Computed values

Calculations on Ta2CSb2 in R-3m with optB88-vdW (remark: doubtful: it includes the strain energy of another functional's geometry) yield an enthalpy of formation of -0.28 eV/atom.

With r²SCAN+D3(BJ), we obtain for In2Al2Se3Te in Pm an enthalpy of formation of -0.67 eV/atom.

With WC, we obtain for Ca2Sb2O2Se3 in C2/m an enthalpy of formation of -1.53 eV/atom.

Calculations on ordered Cd0.6Zn0.4Te0.6Se0.4 in Cm with HSE06 yield an enthalpy of formation of -0.66 eV/atom.

Calculations on TiNb4Ge3 in I4/mcm with PET-OMAD-S (machine-learned potential) yield an enthalpy of formation of -0.60 eV/atom.

Calculations on Ti2Pt3 in Cmcm with SG4 (remark: doubtful: it includes the strain energy of another functional's geometry) yield an enthalpy of formation of -0.91 eV/atom.

With SOGGA, we obtain for YZrP2 (yttrium zirconium phosphide) in R-3m (remark: doubtful: it includes the strain energy of another functional's geometry) an enthalpy of formation of -1.54 eV/atom.

Calculations on Ni2B (nickel boride) in Fm-3m with OFR2 (remark: doubtful: it includes the strain energy of another functional's geometry) yield an enthalpy of formation of -0.29 eV/atom. Experiment gives Ni2B (tetragonal, I4/mcm) a formation enthalpy of -63.8 kJ/mol (298 K).

With PBEsol, we obtain for V3Cr6Mo3Ge4 in P1 an enthalpy of formation of -0.25 eV/atom.

Calculations on the Rh-Al compound Rh5Al in Cmmm with PBEsol yield an enthalpy of formation of -0.30 eV/atom.

Calculations on the Fe-Rh-Zn-In compound FeRh4ZnIn2 in P4/mmm with r2SCAN yield an enthalpy of formation of -0.44 eV/atom.

Calculations on D019 Ti3Al with MS1 (remark: doubtful: it includes the strain energy of another functional's geometry) yield an enthalpy of formation of -0.28 eV/atom. As measured, it has a formation enthalpy of -100 kJ/mol, or -0.26 eV/atom.

Calculations on Rb2KAs (rubidium potassium arsenide) in P63/mmc with r2SCAN yield an enthalpy of formation of -0.44 eV/atom.

Calculations on GaAl2N3 (gallium aluminum nitride) in I-4m2 with r2SCAN yield an enthalpy of formation of -1.29 eV/atom.

Calculations on CuInSn2 in P4/mmm with r²SCAN+SOC yield an enthalpy of formation of 0.17 eV/atom.

With r²SCAN+rVV10, we obtain for MnRhCl6 (manganese rhodium chloride) in C2 an enthalpy of formation of -1.15 eV/atom.

With r2SCAN, we obtain for Nb2VC2 in C2/m an enthalpy of formation of -0.66 eV/atom.

With r²SCAN+rVV10, we obtain for Sr2GeO4 in P21/c an enthalpy of formation of -2.81 eV/atom.

With PET-OMat-S (machine-learned potential), we obtain for Rb5AgAs2 (rubidium silver arsenide) in R-3m an enthalpy of formation of -0.31 eV/atom.

Calculations on K3InBr4 in I4/mmm with r²SCAN+D3(BJ)-ATM yield an enthalpy of formation of -1.81 eV/atom.

With PBEsol, we obtain for the Ag-Cu compound Ag3Cu in R-3m an enthalpy of formation of 0.06 eV/atom.

Calculations on AlGa4N3As2 in P1 with LDA (remark: doubtful: it includes the strain energy of another functional's geometry) yield an enthalpy of formation of -0.52 eV/atom.

With PBEsol+D3(BJ), we obtain for ordered Ga0.2Al0.8N in I-4 (remark: doubtful: it includes the strain energy of another functional's geometry) an enthalpy of formation of -1.30 eV/atom.

With vdW-DF3-opt1, we obtain for SrCaMg8Ge6 in I4/mmm (remark: doubtful: it includes the strain energy of another functional's geometry) an enthalpy of formation of -0.42 eV/atom.

Calculations on HfNb2MoC4 (hafnium niobium molybdenum carbide) in C2/m with MACE-MPA-0 (machine-learned potential) yield an enthalpy of formation of -0.53 eV/atom.

With HSE06, we obtain for HfTiNi2GaBi in Fdd2 an enthalpy of formation of -0.54 eV/atom.

Calculations on CrRh2 in Cmcm with r2SCAN yield an enthalpy of formation of 0.00 eV/atom.

With OFR2, we obtain for Pd10Pb2BiSb (palladium lead bismuth antimonide) in I4/mmm (remark: doubtful: it includes the strain energy of another functional's geometry) an enthalpy of formation of -0.28 eV/atom.

With PBEsol, we obtain for the Mn-Pt-Zn compound Mn2Pt5Zn in Pbam an enthalpy of formation of -0.39 eV/atom.

With MACE-MPA-0 (machine-learned potential), we obtain for Sc3RuCoAl3Ga in P-6 an enthalpy of formation of -0.62 eV/atom.

Calculations on Nb2Mo3Se10 in Cm with r²SCAN+D3(BJ) yield an enthalpy of formation of -0.85 eV/atom.

With SG4, we obtain for Pd3Te2Se2 in Cm (remark: doubtful: it includes the strain energy of another functional's geometry) an enthalpy of formation of -0.33 eV/atom.